Computed values

Q: What does rev-vdW-DF2 give for the (100) surface plane of LaMnSi [#129] (10.0 Å slab)?
A: The electron work function is 3.11 eV.
In experiments on LaMnSi (P4/nmm), the work function is 3.2 eV.

Q: What does DFT-PBEsol give for a neutral vacant Ca site (VCa) in CaAg₂ [#74] (silver-rich, 24 atoms/cell)?
A: The defect formation energy is 1.80 eV.

Q: What does DFT-PBEsol give for the (11-20) surface plane of KIrS₂ [#160] (16.6 Å slab)?
A: The ionization energy is 3.41 eV.

Q: What does vdW-DF-cx give for Ru9Ir7 [P3m1]?
A: The density of electronic states g(E) within roughly 0.4 eV on either side of the Fermi level is 0.933 states/eV per atom.

Task: estimate the DFT-HSE06 result for a (110)-oriented film of strontium hexafluorotitanate (film thickness ~9 Å, plane indexed on the ordered lattice, Cl replacing the outermost F atoms).
Answer: calculated direct band gap 1.821 eV

Q: What does DFT-r2SCAN give for AlGa3P4S12Se4 [P1]?
A: The E_form is -0.53 eV atom⁻¹.

Q: What does DFT-r2SCAN give for Pd₈Cu₂In [#12]?
A: The mean atomic volume is 14.7 Å³ per atom.

Q: What does DFT (LDA) give for neutral interstitial O (Oᵢ) in In₅AlN₅As [#1] (24 atoms/cell)?
A: The density of electronic states g(E) within roughly 0.4 eV on either side of the Fermi level is 0.067 states/eV per atom.

Q: What does DFT-r2SCAN give for the (010) surface plane of Sc₂ZrCoCu₂Al₃ [#38] (17.0 Å slab)?
A: The surface energy per unit area is 1.62 J m⁻².

Q: What does DFT-HSE06 give for Co₂Al₅ [#194] (remark: doubtful: it includes the strain energy of another functional's geometry)?
A: The E_form is -0.35 eV atom⁻¹.
In the lab, Co2Al5 (P63/mmc) shows a formation enthalpy of -70 kcal/mol (hexagonal).

Q: What does AM05 give for InAl₂As₃ [#9]?
A: The hole conductivity effective mass (directional harmonic mean) is 0.179 mₑ.

Task: estimate the DFT-HSE06 result for an Al substitutional on Ta (AlTa) in α-tantalum hemicarbide (1-in-18 replacement) (remark: doubtful: it includes the strain energy of another functional's geometry).
Answer: substitution energy E_sub 1.97 eV